| Formula | Symmetry | Case | Theory | Remark | Result | experiment |
|---|---|---|---|---|---|---|
| Ca2MgWO6 | P21/c | - | r2SCAN | - | V/N 11.6 Å³/atom | volume = 11.60 Å³/atom (293 K, diffraction) |
| CuPdBa$_2$ | #160 | - | r²SCAN+rVV10 | - | E$_{exfol}$ 35.63 meV Å⁻² | - |
| HgCaO$_2$ | #166 | - | DD-RSH-CAM with spin-orbit coupling | - | computed band gap 5.16 eV | - |
| anticotunnite Mg$_2$Si | - | interstitial S | r2SCAN | with the framework broken | S binding energy (one added atom) 1.09 eV | - |
| PbK$_2$Cl$_4$ | #55 | - | DD-r²SCANH with spin-orbit coupling | - | smallest vertical gap relative to the band gap E$_g$, both from DD-r2SCANH 0.41 eV | - |
| alpha-Bi$_2$O$_3$ | #14 | - | r2SCAN | - | density 9.27 g/cc; decomposition energy ΔE$_d$ (compound minus competing phases) -44 meV atom⁻¹; cohesive energy (E$_{coh}$) 3.90 eV per atom | density = 9.371 g/cm³ (α (bismite), 298 K, X-ray density), cohesive energy = 1735.6 kJ/mol (298 K, standard enthalpy of atomisation) |
| Th2Zr2N3 | C2/m | - | r2SCAN | - | formation energy from the elements -1.54 eV per atom | - |
| InCa$_2$Cl$_5$ | #63 | - | HSE06 | - | computed band gap 4.39 eV | - |
| thortveitite-type Mg2As2O7 | C2/m | - | r²SCAN+rVV10 | - | shear elastic modulus 58 GPa; elastic modulus 149 GPa | - |
| CuAu-I AlGaAs$_2$ | - | - | r2SCAN | - | density 4.48 g/cc; decomposition energy ΔE$_d$ (compound minus competing phases) 4 meV atom⁻¹; cohesive energy (E$_{coh}$) 3.58 eV per atom | - |
| CaMg8Ni4 | I4/mmm | (310) surface, no spin | r2SCAN | - | γ$_{surf}$ 1.02 J m⁻² | - |
| In$_2$BiTe$_3$(103) surface | #71 | - | r2SCAN | - | γ$_{surf}$ 0.22 J m⁻² | - |
| inverse spinel SnZn$_2$O$_4$ | #74 | - | the study of doping limits (r²SCAN+rVV10, against HSE06's band edges) | - | n-type Fermi-level limit below E$_C$ -0.583 eV; lowest Fermi level attainable by p-type doping, referenced to the VBM 1.20 eV | - |
| Y4CdS2 | Cmcm | (131) surface | PBEsol | - | γ$_{surf}$ 1.07 J m⁻² | - |
| Al$_3$Hf$_2$C$_4$ | #194 | interstitial F | r2SCAN | - | F binding energy (one added atom) 1.50 eV; relaxation volume of one F interstitial 7.6 Å3; difference in total cell magnetic moment (with minus without one interstitial F atom) 0.00 Bohr magnetons | - |
| AlRe$_2$(001) surface | #139 | - | RPBE | - | DFT-RPBE CO adsorption energy -1.96 eV; DFT-RPBE COOH adsorption energy -1.96 eV; E$_{ads}$(CO) − E$_{ads}$(COOH) (RPBE) 0.00 eV | - |
| Mg2PdAg | P4/mmm | (102) surface | r2SCAN | - | γ$_{surf}$ 1.05 J m⁻² | - |
| Hf3TiN | C2/m | dilute Au solute | r2SCAN | - | Au solution enthalpy 0.27 eV; heat of solution of gold at its solubility limit 1.67 eV; V(cell with one Au solute) − V(pristine cell) -4.8 Å3 | - |
| Mo$_7$Ta | #71 | - | r2SCAN | - | shear elastic modulus 121 GPa; elastic modulus 314 GPa | - |
| Ga$_5$Ho$_3$O$_{12}$ garnet | - | - | r²SCAN (on a learned potential's structures, which DFT didn't relax again where its forces were small, with any size correction from that potential's own relaxations) | - | diffusion barrier of interstitial copper along the most favourable path 0.254 eV | - |
| Mg2MnWO6 | R3, rhombohedral | - | a search for hops corrected in HSE06 (with a learned potential, which alone relaxed some or all structures) | - | activation energy for oxygen migration by the vacancy mechanism along the most favourable path, calculated with HSE06 1.88 eV | - |
| BaTa2O6 | P-31m | (0001) surface | r2SCAN | edges about 2.6 eV deeper on a face of like energy | semi-local DFT electron affinity (EA) -0.21 eV; semilocal IP 4.65 eV | - |
| Al$_3$ScN$_4$ | #8 | Cu atom occupying an Al lattice site | the study of a defect (r²SCAN, against HSE06's band edges) | - | ΔE$_f$ of the defect at midgap under optimal growth conditions for its formation 3.20 eV | - |
| Ga$_{15}$RuGe$_4$Sb$_8$Te$_4$ | #8 | - | r²SCAN+rVV10 | - | magnetization M 0.00 μ_B/atom | - |
| Al$_3$BN$_4$ | #8 | - | r2SCAN | - | magnetization M 0.00 μ_B/atom | - |
| Tb$_{4}$CuS$_{3}$ | R$\bar{3}$m | - | r2SCAN | - | shear elastic modulus 49 GPa; elastic modulus 124 GPa | - |
| BiErO$_3$(110) surface | #73 | - | r2SCAN | - | γ$_{surf}$ 0.69 J m⁻² | - |
| MoNbO$_4$ | #65 | - | r²SCAN+U | - | computed minimum direct energy gap 0.99 eV | - |
| AlInCu$_2$Te$_4$ | #82 | - | r2SCAN | - | formation energy from the elements -0.39 eV per atom | - |
| Au$_3$Pd$_4$Ca | #51 | - | r2SCAN | - | shear elastic modulus 36 GPa; elastic modulus 97 GPa | - |
| Ba$_4$NaB$_3$N$_6$ | #229 | - | r2SCAN | - | V/N 17.7 Å³/atom | volume = 17.72 Å³/atom (diffraction) |
| Sn$_7$TiCd$_8$Cu$_{16}$Te$_{32}$ | #121 | - | r²SCAN+rVV10 | - | density 6.04 g/cc; decomposition energy ΔE$_d$ (compound minus competing phases) 28 meV atom⁻¹; cohesive energy (E$_{coh}$) 3.14 eV per atom | - |